First-principles data

When Gd<sub>3</sub>O<sub>4</sub> (space group C2/m, no. 12) is calculated with r²SCAN, the maximum local magnetic moment is 6.86 Bohr magnetons, the net magnetization is 0.00 T and the energy of the lowest non-ferromagnetic order relative to the ferromagnetic state is -11 meV per magnetic atom.
When ThMn<sub>4</sub>Sb<sub>12</sub> (space group Im-3, no. 204) is calculated with r²SCAN, the maximum local magnetic moment is 3.44 Bohr magnetons, the net magnetization is 0.00 T, the modulus of the electron spin polarization P(E<sub>F</sub>) is 0.00 % and the energy of the lowest non-ferromagnetic order relative to the ferromagnetic state is -24 meV per magnetic atom.
We ran r2SCAN+U+rVV10 on Co2ClF3 (space group P42/m) and found that its maximum local magnetic moment is 2.63 Bohr magnetons, its net magnetization is 0.00 T and its energy of the lowest non-ferromagnetic order relative to the ferromagnetic state is -17 meV per magnetic atom.
When V<sub>2</sub>Mn<sub>2</sub>C<sub>3</sub> (space group Cmcm, no. 63) is calculated with r²SCAN, the maximum local magnetic moment is 2.55 Bohr magnetons, the net magnetization is 0.91 T, the modulus of the electron spin polarization P(E<sub>F</sub>) is 24 % and the energy of the lowest non-ferromagnetic order relative to the ferromagnetic state is 9.3 meV per magnetic atom.
We ran r²SCAN on NbFe<sub>2</sub>Rh<sub>3</sub> (space group C2/m, no. 12) (remark: the magnetic order is undecided) and found that its maximum local magnetic moment is 3.17 Bohr magnetons, its net magnetization is 0.91 T and its modulus of the electron spin polarization P(E<sub>F</sub>) is 44 %.
We ran r²SCAN on VWNi<sub>2</sub> (space group Pm, no. 6) (remark: the magnetic order is undecided) and found that its maximum local magnetic moment is 0.66 Bohr magnetons, its net magnetization is 0.00 T, its modulus of the electron spin polarization P(E<sub>F</sub>) is 0.00 % and its energy of the lowest non-ferromagnetic order relative to the ferromagnetic state is 0.0 meV per magnetic atom.
When NiV<sub>2</sub>Cl<sub>6</sub> (space group R-3, no. 148) is calculated with r2SCAN+U (remark: the magnetic order is undecided), the maximum local magnetic moment is 2.49 Bohr magnetons, the net magnetization is 0.06 T and the energy of the lowest non-ferromagnetic order relative to the ferromagnetic state is -29 meV per magnetic atom.
When LaV<sub>2</sub>Cu<sub>2</sub> (space group P-3m1, no. 164) is calculated with r²SCAN (remark: the magnetic order is undecided), the maximum local magnetic moment is 1.24 Bohr magnetons, the net magnetization is 0.05 T and the modulus of the electron spin polarization P(E<sub>F</sub>) is 1 %.
When MgFeGa (space group C2/c, no. 15) is calculated with r²SCAN, the maximum local magnetic moment is 2.59 Bohr magnetons, the net magnetization is 0.00 T, the modulus of the electron spin polarization P(E<sub>F</sub>) is 0.00 % and the energy of the lowest non-ferromagnetic order relative to the ferromagnetic state is -24 meV per magnetic atom.
When Cr<sub>2</sub>ZnN (space group P6<sub>3</sub>/mmc, no. 194) is calculated with PBEsol, the maximum local magnetic moment is 0.71 Bohr magnetons, the net magnetization is 0.00 T, the modulus of the electron spin polarization P(E<sub>F</sub>) is 0.00 % and the energy of the lowest non-ferromagnetic order relative to the ferromagnetic state is -6 meV per magnetic atom.
We ran r2SCAN+U on Bi<sub>2</sub>Fe<sub>4</sub>O<sub>9</sub> (space group Pbam, no. 55) and found that its maximum local magnetic moment is 3.95 Bohr magnetons, its net magnetization is 0.00 T and its energy of the lowest non-ferromagnetic order relative to the ferromagnetic state is -191 meV per magnetic atom. Experiment gives it an ordered moment of 3.52 μB (single crystal, for Fe, 15 K, single-crystal neutron diffraction).
We ran r2SCAN+rVV10 on Li<sub>11</sub>MgFe<sub>12</sub>Se<sub>12</sub>S<sub>12</sub> (space group C2, no. 5) and found that its maximum local magnetic moment is 3.46 Bohr magnetons and its energy of the lowest non-ferromagnetic order relative to the ferromagnetic state is -405 meV per magnetic atom.
When Zn4TiO5 (space group Pm) is calculated with r2SCAN+U, the maximum local magnetic moment is 0.13 Bohr magnetons, the net magnetization is 0.00 T, the modulus of the electron spin polarization P(E<sub>F</sub>) is 45 % and the energy of the lowest non-ferromagnetic order relative to the ferromagnetic state is 9 meV per magnetic atom.
When ZrB<sub>8</sub> (space group I4/mmm, no. 139) is calculated with r²SCAN (remark: the magnetic order is undecided), the maximum local magnetic moment is 0.48 Bohr magnetons, the net magnetization is 0.03 T, the modulus of the electron spin polarization P(E<sub>F</sub>) is 42 % and the energy of the lowest non-ferromagnetic order relative to the ferromagnetic state is -25 meV per magnetic atom.
We ran r²SCAN on BaMoAgP<sub>3</sub> (space group P2, no. 3) (remark: the magnetic order is undecided) and found that its maximum local magnetic moment is 0.24 Bohr magnetons, its net magnetization is 0.03 T, its modulus of the electron spin polarization P(E<sub>F</sub>) is 2 % and its energy of the lowest non-ferromagnetic order relative to the ferromagnetic state is 0.0 meV per magnetic atom.
We ran r2SCAN+U on Cu<sub>3</sub>Re<sub>4</sub>O<sub>12</sub> (space group Im-3, no. 204) and found that its maximum local magnetic moment is 0.91 Bohr magnetons, its net magnetization is 0.06 T, its modulus of the electron spin polarization P(E<sub>F</sub>) is 90 % and its energy of the lowest non-ferromagnetic order relative to the ferromagnetic state is -30 meV per magnetic atom.
When Cr3Ge2Te4 (space group Cm) is calculated with r²SCAN, the maximum local magnetic moment is 3.33 Bohr magnetons, the net magnetization is 0.00 T and the modulus of the electron spin polarization P(E<sub>F</sub>) is 0.00 %.
We ran r2SCAN+U+rVV10 on Ni4Al2O7 (space group P-3m1) and found that its maximum local magnetic moment is 1.68 Bohr magnetons, its net magnetization is 0.00 T and its energy of the lowest non-ferromagnetic order relative to the ferromagnetic state is -83 meV per magnetic atom.
We ran r²SCAN on Cu<sub>4</sub>TaO<sub>4</sub> (space group P1, no. 1) (remark: the magnetic order is undecided) and found that its maximum local magnetic moment is 0.58 Bohr magnetons, its net magnetization is 0.00 T, its modulus of the electron spin polarization P(E<sub>F</sub>) is 2 % and its energy of the lowest non-ferromagnetic order relative to the ferromagnetic state is -26 meV per magnetic atom.
When Ba5NiO2 (space group C2/m) is calculated with r²SCAN, the maximum local magnetic moment is 0.21 Bohr magnetons, the net magnetization is 0.00 T, the modulus of the electron spin polarization P(E<sub>F</sub>) is 0.00 % and the energy of the lowest non-ferromagnetic order relative to the ferromagnetic state is -36 meV per magnetic atom.
When MnS (space group R-3m, no. 166) is calculated with r2SCAN+rVV10, the maximum local magnetic moment is 4.01 Bohr magnetons, the net magnetization is 0.00 T and the energy of the lowest non-ferromagnetic order relative to the ferromagnetic state is -281.5 meV per magnetic atom. Experimentally, MnS (α, Fm-3m) has an ordered moment of 5 μB (for Mn, 4.2 K).
When La<sub>2</sub>FeSn<sub>4</sub> (space group Amm2, no. 38) is calculated with r²SCAN, the maximum local magnetic moment is 2.65 Bohr magnetons, the net magnetization is 0.00 T, the modulus of the electron spin polarization P(E<sub>F</sub>) is 0.00 % and the energy of the lowest non-ferromagnetic order relative to the ferromagnetic state is -18 meV per magnetic atom.
When MgTi<sub>2</sub>O<sub>4</sub> (space group Imm2, no. 44) is calculated with r2SCAN+U, the maximum local magnetic moment is 0.68 Bohr magnetons, the net magnetization is 0.00 T and the energy of the lowest non-ferromagnetic order relative to the ferromagnetic state is -47 meV per magnetic atom.
We ran r²SCAN on Mn<sub>4</sub>IrGa (space group Amm2, no. 38) and found that its maximum local magnetic moment is 3.72 Bohr magnetons, its net magnetization is 0.00 T, its modulus of the electron spin polarization P(E<sub>F</sub>) is 0.00 % and its energy of the lowest non-ferromagnetic order relative to the ferromagnetic state is -195 meV per magnetic atom.